DFT results

We ran r2SCAN meta-GGA on RbKNaSb [P63mc] and found that its a is 5.668 angstrom, its unit-cell edge length c is 11.40 angstrom, its mass density is 2.821 g/cm3 and its mean nearest-neighbour distance is 3.496 angstrom.
When Y6FeBi2 [P-62m] is calculated with DFT (PBEsol), the a is 8.237 angstrom, the unit-cell edge length c is 4.116 angstrom, the mass density is 6.915 g/cm3 and the mean nearest-neighbour distance is 3.054 angstrom.
We ran r2SCAN meta-GGA on MoRh3Al2 [P4/mmm] and found that its a is 2.868 angstrom, its unit-cell edge length c is 9.938 angstrom, its mass density is 9.318 g/cm3, its mean nearest-neighbour distance is 2.585 angstrom, its shortest bond length from Mo to its first coordination sphere is 2.756 angstrom and its d_max from Mo to its first coordination shell is 2.868 angstrom.
We ran HSE06 hybrid DFT on chalcopyrite CuAlS2 and found that its a is 5.330 angstrom, its unit-cell edge length c is 10.46 angstrom, its mass density is 3.458 g/cm3, its mean nearest-neighbour distance is 2.276 angstrom, its shortest bond length from S to its first coordination sphere is 2.258 angstrom and its d_max from S to its first coordination shell is 2.330 angstrom. As measured, it has a = 5.334, c = 10.444 Å and a density of 3.47 g/cm³ (chalcopyrite).
We ran HSE06+D3 on C6H5NO2 [P-1] and found that its a is 6.329 angstrom, its mass density is 1.526 g/cm3, its mean nearest-neighbour distance is 1.137 angstrom, its shortest bond length from C to its first coordination sphere is 1.079 angstrom and its d_max from C to its first coordination shell is 1.496 angstrom.
When CaGa2Se2Te2 [Cccm] (+1.2% (001) biaxial strain) is calculated with HSE06 hybrid DFT, the a is 6.636 angstrom, the b-axis lattice constant is 11.07 angstrom, the unit-cell edge length c is 11.19 angstrom, the mass density is 4.790 g/cm3, the mean nearest-neighbour distance is 2.612 angstrom and the shortest bond length from Se to its first coordination sphere is 2.430 angstrom.
We ran HSE06+D3 on CH3Cl [Cmc21] (at p = 3 GPa) and found that its a is 5.913 angstrom, its b-axis lattice constant is 4.729 angstrom, its unit-cell edge length c is 7.096 angstrom, its mass density is 1.690 g/cm3, its mean nearest-neighbour distance is 1.220 angstrom and its shortest bond length from C to its first coordination sphere is 1.083 angstrom.
We ran r2SCAN meta-GGA on YScC3N6 [Cm] and found that its a is 13.93 angstrom, its b-axis lattice constant is 3.661 angstrom, its unit-cell edge length c is 5.146 angstrom, its mass density is 3.229 g/cm3, its mean nearest-neighbour distance is 1.412 angstrom and its conventional-cell β is 95.61 degrees.
When In3Ga4SbAs6 [R3m] (-1% (0001) biaxial strain) is calculated with r2SCAN meta-GGA, the a is 4.150 angstrom, the unit-cell edge length c is 72.38 angstrom, the mass density is 5.513 g/cm3, the mean nearest-neighbour distance is 2.499 angstrom, the shortest bond length from Sb to its first coordination sphere is 2.588 angstrom and the d_max from Sb to its first coordination shell is 2.821 angstrom.
When GaAl2C [R-3m] is calculated with r2SCAN meta-GGA, the a is 3.111 angstrom, the unit-cell edge length c is 20.97 angstrom, the mass density is 3.846 g/cm3 and the mean nearest-neighbour distance is 2.168 angstrom.
When Cr4SnS8 [F-43m] (ferromagnetic alignment) is calculated with DFT (PBEsol), the a is 9.989 angstrom, the mass density is 3.886 g/cm3 and the mean nearest-neighbour distance is 2.366 angstrom.
We ran r2SCAN meta-GGA on BeAg2GeSe4 [C2] and found that its a is 8.389 angstrom, its b-axis lattice constant is 10.46 angstrom, its unit-cell edge length c is 5.932 angstrom, its mass density is 5.533 g/cm3 and its mean nearest-neighbour distance is 2.362 angstrom.
When PtCo4Ni3 [Pmm2] (+2% (010) biaxial strain) is calculated with DFT (PBEsol), the a is 2.575 angstrom, the b-axis lattice constant is 3.419 angstrom, the unit-cell edge length c is 10.23 angstrom, the mass density is 11.19 g/cm3, the mean nearest-neighbour distance is 2.451 angstrom and the shortest bond length from Pt to its first coordination sphere is 2.575 angstrom.
We ran DFT (PBEsol) on anatase TiO2 [I41/amd] (-2% (001) biaxial strain) and found that its a is 3.698 angstrom, its unit-cell edge length c is 9.882 angstrom, its mass density is 3.926 g/cm3, its mean nearest-neighbour distance is 1.906 angstrom, its shortest bond length from Ti to its first coordination sphere is 1.906 angstrom and its d_max from Ti to its first coordination shell is 2.009 angstrom. As measured, unstrained TiO2 (anatase, I41/amd) has a = 3.8 Å (XRD) and a density of 3.9 g/cm³ (theoretical density).
When stannite Cu2ZnGeS4 [I-42m] is calculated with r2SCAN meta-GGA, the a is 5.279 angstrom, the unit-cell edge length c is 10.62 angstrom, the mass density is 4.412 g/cm3, the mean nearest-neighbour distance is 2.273 angstrom, the shortest bond length from Ge to its first coordination sphere is 2.255 angstrom and the d_max from Ge to its first coordination shell is 2.255 angstrom. Experiment gives it a = 5.342, c = 10.513 Å (stannite, 300 K) and a density of 4.354 g/cm³ (stannite, 300 K, X-ray).
We ran DFT (PBEsol) on ScCo5 [P6/mmm] and found that its a is 4.685 angstrom, its unit-cell edge length c is 3.914 angstrom, its mass density is 7.580 g/cm3 and its mean nearest-neighbour distance is 2.415 angstrom.